Calculated properties

Within r2SCAN+rVV10, a (100) slab of tetragonal ordered Cd$_{0.5}$Zn$_{0.5}$Se (space group #115) is found to have a surface energy of 0.51 J/m2. Within DFT (r2SCAN), orthorhombic perovskite CrLaO3 is found to have a formation energy of -3.19 eV/atom. Experiment gives it a formation enthalpy of -1536 kJ/mol (298.15 K, from solid-state cell emf measured at 875-1175 K). Within PBEsol+DMFT at 600 K with a fixed double counting, CoGeAs (space group P21/c) is found to have a magnetic ions' share of the states at the poorer edge of the gap by DMFT, taken as 0 if there is no gap or a wide band sets it of 0.00 %. A (010) slab of orthorhombic potassium gold oxide KAuO$_2$ (space group #47) was studied in DFT (r2SCAN), where its surface energy equals 0.29 J/m2. triclinic Hf-Ni compound Hf$_3$Ni$_7$ (space group #2) was studied in DFT (r2SCAN), where its volume equals 13.3 Å³/atom. pyroxene CoCaGe$_2$O$_6$ was studied in r2SCAN+U, where its volume equals 12.0 Å³/atom. Within DFT (r2SCAN), orthorhombic Mn-Ga compound Mn$_5$Ga$_3$ (space group #65) is found to have a calculated band gap of 0.00 eV. Within DFT (r2SCAN), Magnéli phase V$_5$O$_9$ is found to have a bulk modulus of 213 GPa. tetragonal ZrFeSbO$_6$ (space group #102) was studied in G0W0 from r2SCAN, where its least direct gap within one spin by G0W0 from r2SCAN equals 3.68 eV, its splitting of the conduction edge between the spins by G0W0 from r2SCAN equals 0.00 eV, its band gap by G0W0 from r2SCAN equals 3.67 eV and its splitting of the valence edge between the spins by G0W0 from r2SCAN equals 0.00 eV. TiMn2 (space group P63/mmc) was studied in DFT (r2SCAN), where its shear modulus equals 93 GPa and its Young's modulus equals 206 GPa. Measurements on it find a Young's modulus of 217 GPa (micro-indentation at room temperature). Within DFT (r2SCAN), a (111) slab of tetragonal magnesium copper arsenide MgCuAs (space group #129) is found to have a surface energy of 0.64 J/m2. hexagonal Co-Al compound Co$_2$Al$_5$ (space group #194) was studied in DFT (r2SCAN), where its volume equals 13.5 Å³/atom. In the lab, it shows a volume of 13.67 Å³/atom (diffraction). Within DFT (r2SCAN), a (011) slab of orthorhombic titanium zinc nitride Ti$_3$ZnN (space group #63) is found to have a surface energy of 2.11 J/m2. orthorhombic ordered Sr$_{0.75}$Ca$_{0.25}$S (space group #65) was studied in r2SCAN+rVV10, where its bulk modulus equals 56 GPa. SrNb4O6 (space group P4/mmm) was studied in r2SCAN+DMFT at 600 K, where its magnetic ions' share of the states at the poorer edge of the gap by DMFT, taken as 0 if there is no gap or a wide band sets it equals 0.00 %. Within G0W0 from HSE06, tetragonal zinc beryllium telluride ZnBeTe$_2$ (space group #115) is found to have a least direct gap by G0W0 from HSE06 of 3.36 eV and an excess of the least direct gap over the band gap by G0W0 from HSE06 of 0.23 eV. cubic potassium aluminum oxide KAlO$_2$ (space group #227) was studied in DFT (r2SCAN), where its electronic permittivity by r2SCAN equals 2.49. triclinic FeP$_4$O$_{11}$ (space group #2) was studied in r2SCAN+U, where its formation energy equals -2.27 eV/atom. triclinic iron oxide Fe$_{38}$O$_{39}$ (space group #2) was studied in r2SCAN+U, where its volume equals 10.3 Å³/atom. hexagonal Pr-Fe-Co compound PrFeCo$_4$ (space group #187) was studied in DFT (r2SCAN), where its formation energy equals -0.01 eV/atom. The (110) surface of Heusler Rh2MnSn (space group Fm-3m) was studied in PET-MAD, on structures that it relaxed and DFT didn't (remark: on (110), next to Mn and Rh), where its energy of H2's fragments side by side by a learned potential, which relaxed the structures equals -1.45 eV. hexagonal Ta-Cu compound TaCu$_2$ (space group #191) was studied in DFT (r2SCAN), where its net magnetic moment equals 0.00 μB/atom. A (01$\bar{1}$2) slab of rhombohedral cobalt indium germanide Co$_4$InGe$_3$ (space group #146) was studied in DFT (r2SCAN), where its surface energy equals 1.22 J/m2. Within DFT (r2SCAN), monoclinic Sr$_4$LaO$_{10}$B$_3$ (space group #8) is found to have a formation energy of -3.17 eV/atom.